crystal, symmetry, theory, mean atomic volume [A^3/atom], experiment
TiAs2, Pnnm, GGA-PBEsol, 16.7, -
monoclinic Th₄As₃S, P2/c, r2SCAN meta-GGA, 26.2, -
cubic Mg₃Pt₂Ga, Fd3̄m, r2SCAN meta-GGA, 17.3, -
rhombohedral Sr₃Ga₂O₆, R3, r2SCAN meta-GGA, 16.3, -
tetragonal Zr₇RuMo₈O₃₂, I4̄2m, r2SCAN+U, 10.4, -
trigonal TaV₂C, P3̄m1, r2SCAN meta-GGA, 12.8, -
orthorhombic RbHfF₅, Cmce, r2SCAN meta-GGA, 14.9, RbHfF5 (P21/c): volume = 14.90 Å³/atom (diffraction)
tetragonal Mg₂Pt, I4/mcm, r2SCAN meta-GGA, 18.8, -
trigonal TiVSiC, P3̄m1, r2SCAN meta-GGA, 12.0, -
rhombohedral Mg₇NbO₆(O₂)₅, R3, r2SCAN meta-GGA, 10.0, -
tetragonal Ta₂Te, P4/nmm, r2SCAN+D4, 21.8, -
monoclinic Lu₂GeO₅, C2/c, r2SCAN meta-GGA, 13.5, -